DFT results

δ-yttrium dihydride in Fm-3m, #225 / optB88-vdW (remark: without LO-TO splitting) / highest zone-center phonon 1131 cm⁻¹
Be8 Cr3 Nb1 in P3m1, #156 / PBE / lattice constant a 4.318 Å / lattice constant c 7.081 Å
Ba2InNbO6 in P4/mmm, +0.5% biaxial strain in the (001) plane / SevenNet-l3i5 (machine-learned potential) / energy relative to the unstrained cell 0.652 meV/atom / mean in-plane stress, positive in tension 1.378 GPa
Mo1 O5 Sn1 in P21/m, #11, +0.8% biaxial strain in the (001) plane / rev-vdW-DF2 / longest distance from Mo to its first shell of neighbours 2.038 Å / strain normal to the (001) plane -0.751 %
S5 Ta1 V1 in I4mm, #107 / r2SCAN / formation energy -0.53 eV per atom
ordered Zr0.5Ti0.5S2 in P-3m1, #164 / PBEsol+U (remark: doubtful: the gap is so narrow that the bands may be crossed or inverted) / calculated smallest direct gap 0.465 eV
F4 K1 Na1 Ni1 in Fmm2, #42 / r2SCAN / lattice constant a 5.572 Å / lattice constant b 5.576 Å / lattice constant c 12.40 Å / density 3.392 g/cm³ / mean distance to the nearest neighbour 2.106 Å / shortest distance from K to its first shell of neighbours 2.443 Å
NiMoP in P-62m / optB88-vdW / calculated band gap 0.00 eV; vs expt.: band gap 0 eV (Fe2P type, a metal, no gap)
H1 Ni1 O2 in C2/m, #12 / PBEsol / density of states within about 0.4 eV of the Fermi level 0.396 states/eV per atom / largest spin moment on one atom 0.351 μB
ordered Zr0.5Ti4.5Ge3 in Amm2, #38 / r2SCAN / volume 16.4 Å³ per atom
Au2 Cu2 In1 Sn1 in I4mm, #107 / PBE / volume 18.7 Å³ per atom
pentamolybdenum trisilicide (Mo5Si3) in P63/mcm, #193, -1% uniaxial strain along [0001] / MACE-MPA-0 (machine-learned potential) / volume 14.4 Å³ per atom; vs expt.: unstrained Mo5Si3 (I4/mcm): volume 14.17 Å³/atom (diffraction)
ordered Hf0.5Ti0.5Si2 in Amm2, #38, +1.5% uniaxial strain along [100] / PBE / density of states within about 0.2 eV of the Fermi level 0.237 states/eV per atom
Al1 Bi2 O6 Sc1 in R3, #146 / SevenNet-l3i5 (machine-learned potential) (remark: without LO-TO splitting) / highest zone-center phonon 578 cm⁻¹
ordered NiSi0.25Ge0.75 in Pmn21, #31, -1.5% uniaxial strain along [001] / r2SCAN / lattice constant a 3.422 Å / lattice constant b 10.62 Å / lattice constant c 5.663 Å / density 7.755 g/cm³ / mean distance to the nearest neighbour 2.307 Å / shortest distance from Si to its first shell of neighbours 2.258 Å
O6 Pb2 Sc1 Ta1 in Pmm2, #25, -2% uniaxial strain along [001] / r2SCAN (remark: doubtful) / hole mass (harmonic mean over directions) 0.587 m_e
Ca5 O6 Zn1 in P-6m2, #187 / CHGNet 0.3.0 (machine-learned potential) / volume 16.0 Å³ per atom
Cd1 Mg2 O6 Zn3 in Cm, #8 / vdW-DF-cx / formation energy -1.88 eV per atom
Ca1 Hf1 Mg4 in P-6m2, #187 / PBE / volume 24.7 Å³ per atom
Hf1 N3 Zr2 in C2/m, #12 / AM05 / density of states within about 0.4 eV of the Fermi level 0.314 states/eV per atom
hcp ruthenium, +0.5% biaxial strain in the (0001) plane / LDA / density of states within about 0.2 eV of the Fermi level 0.767 states/eV per atom / mean Fermi velocity 6.988 10⁵ m/s
L12 Fe3Ni in Pm-3m / PBE / magnetic moment 1.54 μB per atom
alpha-NiS in P63/mmc, +1.2% biaxial strain in the (11-20) plane / PBEsol / density of states within about 0.2 eV of the Fermi level 0.617 states/eV per atom / energy relative to the unstrained cell 1.581 meV/atom / mean in-plane stress, positive in tension 1.805 GPa
M'-yttrium tantalate in P2/c, #13 / LDA / calculated band gap 3.95 eV; vs expt.: optical gap 5.1 eV (at an unstated temperature, from absorption and luminescence, on a powder)